First-principles data

wurtzite zinc telluride (P63mc); GW (G₀W₀@PBE); computed minimum vertical band gap: 1.973 eV; vs measured: ZnTe (P63mc): band gap = 2.3 eV (nanostructure, micro-photoluminescence of single nanowires at room temperature)